Simulation summary

formula	symmetry	case	method	remark	work function Φ [eV]	measured
cubic Pt	Fm3̄m	(100) facet, without surface reconstruction	r²SCAN+rVV10 on rescaled PBEsol geometries	not checked against measurements	5.82	work function 5.9 eV ((100) face)